Cu₂InGaSe₄ (I-42m) (+1.5% uniaxial deformation along [001]) was studied in AM05, where its volume equals 23.7 Å³ per atom.
Within DFT (PBEsol), NbV₂MoS₆ (R3) (+0.5% (0001) biaxial strain) is found to have a volume of 16.1 Å³ per atom.
Within MACE-MPA-0 (machine-learned potential), ScTaGa₂ (Pmmm) is found to have a volume of 17.3 Å³ per atom.
Within DFT-LDA, CoV₂S₂Se₂ (Cm) (-0.5% (001) biaxial strain) is found to have a volume of 14.4 Å³ per atom.
Within PET-OMat-S (machine-learned potential), HfZr3O8 (I-42m) (-1.5% biaxial strain in the (110) plane) is found to have a volume of 11.3 Å³ per atom.
zinc-blende cadmium(II) selenide (F-43m) was studied in DFT (PBEsol), where its volume equals 28.2 Å³ per atom. Measurements on CdSe (P63mc) find a volume of 28.05 Å³/atom (diffraction).
TiMoGe2 (P-6m2) (+1.6% biaxial strain in the (0001) plane) was studied in SevenNet-l3i5 (machine-learned potential), where its volume equals 16.5 Å³ per atom.
Cu2NiO4 (Imma) (-0.5% biaxial strain in the (001) plane) was studied in MACE-MPA-0 (machine-learned potential) (remark: doubtful: it relaxed to a cell whose proportions differ from the given one's by over 8%), where its volume equals 10.1 Å³ per atom.
Within PET-OMAD-S+D3(BJ) (machine-learned potential), 1T-hafnium(IV) selenide (P-3m1) (+1.6% (0001) biaxial strain) is found to have a volume of 23.1 Å³ per atom.
Within r2SCAN+rVV10, gallium monophosphide (P6₃/mmc) is found to have a volume of 24.4 Å³ per atom. When GaP (F-43m) is measured, the volume is 20.24 Å³/atom (diffraction).
Within DFT (PBE), boron subphosphide (R-3m) is found to have a volume of 8.8 Å³ per atom.
fluorite-type PtGa2 (Fm-3m) was studied in PET-MAD-S 1.6 (machine-learned potential), where its volume equals 17.5 Å³ per atom. Experimentally, PtGa2 (Fm-3m) has a volume of 17.21 Å³/atom (diffraction).